DFT results

Formula, Space group, System, Theory, Remark, Result, expt.
CaLa2Ga, "P4mm, no. 99", -, DFT (PBEsol), -, lowest q = 0 optical phonon frequency ν_opt (minus sign if imaginary) 63.46 1/cm, -
ordered Cs0.5Rb0.5Te, "Pmc2_1, no. 26", -, optB88-vdW, -, calculated energy band gap 0.86 eV, -
ordered Ba2Zn0.5Cd0.5, "Cmmm, no. 65", -, AM05, doubtful: it includes the strain energy of another functional's geometry, E_form -0.14 eV atom⁻¹, -
2H-tantalum(IV) sulfide, -, uniaxial [11-20] strain of +1.5%, DFT-LDA, -, volume 18.0 Å^3/atom, unstrained TaS2 (P63/mmc): volume 19.18 Å³/atom (diffraction)
SrMg, "Pm-3m, no. 221", -, DFT-LDA, -, density of states within about 0.2 eV of the Fermi energy 0.819 states/eV per atom; average Fermi velocity 4.640 10⁵ m/s; direction-averaged Drude plasma frequency 4.249 eV; ρ × λ (directional average) 17.14 10⁻¹⁶ Ω m², -
Ta3VW4, "P4/mmm, no. 123", -, HSE06 hybrid DFT, without LO-TO splitting, ω_max(Γ) 306 1/cm, -
NaVNiAs2, "I-4m2, no. 119", -, MACE-MPA-0 (machine-learned potential), -, volume 18.7 Å^3/atom, -
B2AsSb, P-4m2, "-2.25% uniaxial strain along [001], other dimensions held", GLLB-SC, -, calculated energy band gap 0.96 eV, -
Cr2NiAu3Pd2, Fmmm, -, r2SCAN meta-GGA, -, "ΔH_mix relative to CrAu2Pd (P4/mmm) and CrNi2Pd (P4/mmm) 45.19 meV atom⁻¹; polycrystalline Poisson's ratio ν (Hill average) 0.336; longitudinal wave velocity of the polycrystalline aggregate 4.175 km/s; speed of sound (shear waves, polycrystal) 2.073 km/s; θ_D^el 278.9 K", -
3R-niobium diselenide, -, uniaxial [11-20] strain of -0.5%, HSE12s, -, calculated energy band gap 0.00 eV, "unstrained NbSe2 (P63/mmc): band gap 0 eV (a metal, no gap)"
Ca6PtAg, "Amm2, no. 38", uniaxial [010] strain of +1.5%, PET-OMAD-S (machine-learned potential), -, volume 31.1 Å^3/atom, -
Cr4Ir3Rh, I4/mmm, -, DFT (PBEsol), -, "speed of sound (shear waves, polycrystal) 3.602 km/s; θ_D^el 511.3 K", -
La4CuAu2Ge, "Pmm2, no. 25", -, HSE06 hybrid DFT, -, calculated energy band gap 0.00 eV, -
Zn2SnSiN4, I-4, -, r²SCAN+D3(BJ), without LO-TO splitting, ω_max(Γ) 807 1/cm, -
strontium pyroniobate (Sr2Nb2O7), "C2/m, no. 12", -, TPSS, doubtful: it includes the strain energy of another functional's geometry, E_form -2.93 eV atom⁻¹, -
Sn2Si7C, "R3m, no. 160", (0001)-plane biaxial strain: -0.75%, r²SCAN+SOC, -, density of states within about 0.2 eV of the Fermi energy 0.102 states/eV per atom, -
LaNiAl4Ge2, "R-3m, no. 166", -, r²SCAN+rVV10, -, E_form -0.57 eV atom⁻¹, -
NaRhTe2, "R-3m, no. 166", -, r²SCAN+D3(BJ)-ATM, -, lowest q = 0 optical phonon frequency ν_opt (minus sign if imaginary) 106.0 1/cm, -
Sn2Ge9C, "P3m1, no. 156", -, r2SCAN meta-GGA, -, D_calc 5.429 g/cm³; average distance from each atom to its closest neighbor 2.382 Å; lattice parameter a 4.013 Å; c-axis lattice parameter 19.80 Å; average distance from the C site to its 4 nearest neighbors 2.281 Å, -
BaMgTe2, "R-3m, no. 166", -, HSE06 hybrid DFT, -, volume 34.0 Å^3/atom, -
LiCuInAlTe2S2, P1, -, revPBE0, -, bulk modulus K 43 GPa, -
Ti2Ag3, "C2/m, no. 12", -, DFT-LDA, doubtful: it includes the strain energy of another functional's geometry, E_form 0.10 eV atom⁻¹, -
Sc2O, "P-3m1, no. 164", -, rMS-RPBEl, -, E_form -1.84 eV atom⁻¹, -
PbSi2CGe2, "P3m1, no. 156", -, r2SCAN meta-GGA, -, lattice parameter a 3.864 Å; c-axis lattice parameter 9.462 Å; D_calc 5.710 g/cm³; average distance from each atom to its closest neighbor 2.207 Å; minimum first-shell distance around C 1.871 Å; maximum distance from C to its first-shell neighbors 1.871 Å, -
Ca2MgY, P4mm, -, r2SCAN meta-GGA, -, "product of resistivity and electron mean free path in the ab plane 19.94 10⁻¹⁶ Ω m²; bulk resistivity × MFP, c direction 17.23 10⁻¹⁶ Ω m²", -
TaAu, "P4/mmm, no. 123", using the TaPt cell parameters, HSE12, -, density of states within about 0.2 eV of the Fermi energy 0.457 states/eV per atom; average Fermi velocity 8.654 10⁵ m/s, -
CaGaH5, F-43m, -, PBEsol+D3, -, volume 9.1 Å^3/atom, -
rutile ruthenium oxide, -, -, WC, -, volume 10.4 Å^3/atom, volume 10.46 Å³/atom (diffraction)
MgZrRu4, "F-43m, no. 216", using the MgZrFe4 cell parameters, HSE06 hybrid DFT, -, calculated energy band gap 0.00 eV, -
Ru3Sn2Si, "Cmmm, no. 65", -, DFT-LDA, -, density of states within about 0.2 eV of the Fermi energy 0.338 states/eV per atom, -
K2CdSnBr6, "R3, no. 146", -, DFT (PBEsol), -, E_form -1.31 eV atom⁻¹, -
gallium sesquisulfide (Ga2S3), "R-3c, no. 167", using the In2S3 cell parameters, EV93, -, density of states within about 0.2 eV of the Fermi energy 0.187 states/eV per atom, -